DFT results

| crystal | symmetry | system | method | remark | result | expt. |
|---|---|---|---|---|---|---|
| LaInTe3 | P3m1 | - | PBE+D3(BJ) | - | calculated smallest direct gap 0.698 eV | - |
| GaSc4Y3N8 | Pmmm, orthorhombic | - | HSE06+D3(BJ)-ATM | - | calculated energy band gap 1.14 eV | - |
| MoWS2Se2 | P3m1, trigonal | biaxial ε∥ = +1%, (0001) plane | PBE+D3(BJ) | - | average volume per atom 18.7 Å^3/atom | - |
| 2H-NbLiS2 | - | - | MACE-MPA-0 (machine-learned potential) | - | average volume per atom 16.0 Å^3/atom | volume 15.49 Å³/atom (diffraction) |
| PbNi4BaSi2 | P-6m2, hexagonal | - | SevenNet-0 (machine-learned potential) | - | polycrystalline shear modulus in the Voigt-Reuss-Hill approximation 23.37 GPa; isotropic Young's modulus in the Voigt–Reuss–Hill (VRH) scheme 62.91 GPa; elastic tensor component C11 136.6 GPa; elastic tensor component C12 79.43 GPa; elastic tensor component C13 37.73 GPa; elastic tensor component C33 76.80 GPa | - |
| Mg4SSeTe2 | Cm, monoclinic | - | PET-OMat-S (machine-learned potential) | - | average volume per atom 29.5 Å^3/atom | - |
| Li2BiNbO6 | R3 | - | DFT-PBE | doubtful | directional harmonic mean hole mass ⟨1/mh*⟩⁻¹ 8.531 m_0 | - |
| Sn2S3Se | P3m1, trigonal | biaxial ε∥ = -0.75%, (0001) plane | PET-OMAD-S+D3(BJ) (machine-learned potential) | - | average volume per atom 21.6 Å^3/atom | - |